DFT results

Al<sub>2</sub>Cu [P-3m1, no. 164]; SCAN; density of states within about 0.2 eV of the Fermi energy: 0.255 states/eV per atom; mean Fermi velocity ⟨v<sub>F</sub>⟩: 9.695 10⁵ m/s
beta-LiAl [Fd-3m], -1.5% uniaxial strain along [111]; r2SCAN; density of states within about 0.2 eV of the Fermi energy: 0.133 states/eV per atom; isotropically averaged Drude plasma energy: 2.591 eV; intraband plasma frequency ω<sub>p</sub> (E ∥ c): 2.318 eV; direction-averaged resistivity scaling figure of merit (ρ<sub>0λ</sub>): 43.95 10⁻¹⁶ Ω m²; basal-plane ρλ: 38.66 10⁻¹⁶ Ω m²; c-axis resistivity–mean free path product: 60.49 10⁻¹⁶ Ω m²
RuO<sub>2</sub> [P4<sub>2</sub>/mnm, no. 136], -3% biaxial strain in the (001) plane; PBE; density of states within about 0.2 eV of the Fermi energy: 0.519 states/eV per atom; energy relative to the unstrained structure: 25.43 meV per atom; direction-averaged in-plane stress σ<sub>ip</sub> (positive for tension): -13.43 GPa
ceria (CeO2) [Fm-3m]; WC; volume per atom: 13.2 Å³ per atom [experimental value: volume 13.19 Å³/atom (295 K, diffraction)]
TaMoN<sub>2</sub> [P-6m2, no. 187]; PBE; volume per atom: 10.6 Å³ per atom
hexagonal Ni<sub>3</sub>Sn; PET-OMat-S (machine-learned potential); formation enthalpy: -0.18 eV atom⁻¹ [experimental value: formation enthalpy -99.6 kJ/mol (LT, 298 K, nominal composition Ni0.74Sn0.26, tin solution calorimetry)]
NaZnSb [P4/nmm, no. 129], at 1 GPa; PBE+SOC; theoretical bandgap: 0.00 eV
LuHgSn [F-43m, no. 216]; LDA; minimum optical phonon frequency ω<sub>min</sub> at the Γ point (imaginary modes negative): 109.5 cm^-1
cubic Laves phase SrPd<sub>2</sub>; PBEsol; Poisson's ratio (Hill): 0.326; polycrystalline longitudinal sound velocity: 4.193 km s⁻¹; aggregate shear-wave velocity V<sub>S</sub>: 2.132 km s⁻¹; Debye characteristic temperature from elastic data: 263.8 K
In2ScN3 [P-3m1]; PBEsol (remark: without LO-TO splitting); ω<sub>max</sub>(Γ): 585 cm^-1
L12 Pt<sub>3</sub>Sn, +2% biaxial strain in the (001) plane; PBEsol; density of states within about 0.2 eV of the Fermi energy: 0.274 states/eV per atom; mean Fermi velocity ⟨v<sub>F</sub>⟩: 3.428 10⁵ m/s; isotropically averaged Drude plasma energy: 2.417 eV; free-carrier plasma energy in the ab plane: 2.324 eV; intraband plasma frequency ω<sub>p</sub> (E ∥ c): 2.593 eV; direction-averaged resistivity scaling figure of merit (ρ<sub>0λ</sub>): 33.19 10⁻¹⁶ Ω m²
B1 RbCl, at 2 GPa; PBE+D3(BJ); theoretical bandgap: 5.20 eV [experimental value: RbCl (rocksalt, Fm-3m) at ambient pressure: band gap 8.2 eV (80 K, direct, Γ15(3/2)-Γ1 interband threshold, optical absorption)]